Computed values

Within r²SCAN+rVV10, MoGaAl [Amm2] is found to have an E<sub>form</sub> of -0.27 eV atom⁻¹.
LaNi<sub>2</sub>GeSb [P4/nmm, no. 129] was studied in DFT (r2SCAN), where its V/N equals 18.6 Å3/atom.
Within RPBE, a (001)-oriented surface of uranium hafnium carbide UHf<sub>3</sub>C<sub>4</sub> [C2/m, no. 12] (remark: on (001), next to C, Hf and U) is found to have a transition-state energy E<sub>TS</sub> for dissociative adsorption of N<sub>2</sub> with the RPBE functional of 0.35 eV and a RPBE dissociative adsorption energy of N<sub>2</sub> (adjacent fragments) of -1.54 eV.
the tantalum vanadium mercury boride Ta<sub>3</sub>V<sub>6</sub>Hg<sub>2</sub>B<sub>16</sub> [R-3m, no. 166] was studied in DFT (r2SCAN), where its volumetric mass density equals 9.32 g/cm³, its energy relative to competing phases equals 83 meV/atom, its crystal binding energy relative to isolated atoms equals 6.28 eV atom⁻¹ and its total DOS at the Fermi energy equals 0.38 per eV per atom.
the ruthenium niobium oxide RuNb<sub>8</sub>O<sub>9</sub> [Pmmm, no. 47] was studied in DFT (r2SCAN), where its V/N equals 12.3 Å3/atom.
the 3C-SrIrO<sub>3</sub> (121) surface was studied in DFT (r2SCAN), where its work function equals 4.81 eV. When SrIrO3 (orthorhombic perovskite, Pnma) is measured, the work function is 5.3 eV (film, XPS secondary electron cut-off).
Within DFT (r2SCAN), K2PbSi3O9 [P63/m] is found to have a calculated band gap of 3.17 eV.
Within DFT (r2SCAN), the point defect V<sub>Mn</sub>[0] in MnRu<sub>2</sub>Ga<sub>3</sub> intermetallic [P4/mmm, no. 123] (Mn-rich) is found to have a formation energy E<sub>f</sub> of 0.45 eV.
Within DFT (r2SCAN), the scandium indium aluminum oxide ScInAl<sub>2</sub>O<sub>6</sub> [P2<sub>1</sub>/m, no. 11] is found to have a V/N of 11.5 Å3/atom.
Within r²SCAN+rVV10, In<sub>6</sub>Sb<sub>2</sub>As<sub>3</sub>P [P1, no. 1] is found to have an E<sub>form</sub> of -0.29 eV atom⁻¹.
V<sub>6</sub>CN [P-1, no. 2] was studied in DFT (PBEsol), where its V/N equals 11.3 Å3/atom.
An isolated Sb solute atom in B20 CoSi was studied in DFT (r2SCAN), where its heat of solution of antimony on the silicon sublattice equals 2.02 eV, its heat of solution of antimony on the silicon sublattice at the solubility limit equals 2.21 eV, its ΔV per Sb-for-Si substitution equals 9.7 Å^3 and its binding energy between a vacancy and substitutional antimony on the silicon site equals 0.51 eV.